As measured, LaSF (P4/nmm) has a volume of 18.96 Å³/atom (diffraction). We ran DFT-r2SCAN on PbFCl-type lanthanum fluoride sulfide and found that its volume is 19.1 Å³ per atom.
When HfN₈Ti₇ (space group No. 225) is calculated with r2SCAN+rVV10, the volume is 9.7 Å³ per atom.
When zirconium monofluoride (space group No. 225) (nonmagnetic calculation) is calculated with DFT-r2SCAN, the volume is 14.5 Å³ per atom.
We ran DFT-r2SCAN on Cu₄₈MnSn₁₅ (space group No. 42) and found that its volume is 13.9 Å³ per atom.
We ran DFT-r2SCAN on C₂Hf₈N₃ (space group No. 12) and found that its volume is 14.6 Å³ per atom.
In the lab, Sb2S3 (Pnma) shows a volume of 24.30 Å³/atom (diffraction). We ran r2SCAN+rVV10 on stibnite antimony sulfide (space group No. 62) and found that its volume is 24.7 Å³ per atom.
When Bi2Pd (C2/m) is measured, the volume is 24.95 Å³/atom (diffraction). When froodite (Bi₂Pd) is calculated with DFT-r2SCAN, the volume is 25.7 Å³ per atom.
We ran DFT-r2SCAN on CdTe₃Zn₂ (space group No. 9) and found that its volume is 30.6 Å³ per atom.
We ran DFT-r2SCAN on O₃RaRu (space group No. 221) and found that its volume is 13.5 Å³ per atom.
We ran r2SCANh on AsGa₄Sb₃ (space group No. 121) and found that its volume is 27.0 Å³ per atom.
When CoHo₅Sb₂ (space group No. 62) is calculated with r2SCAN+rVV10, the volume is 25.3 Å³ per atom.
We ran r2SCAN+rVV10 on NbSe₄Zr (space group No. 10) and found that its volume is 23.6 Å³ per atom.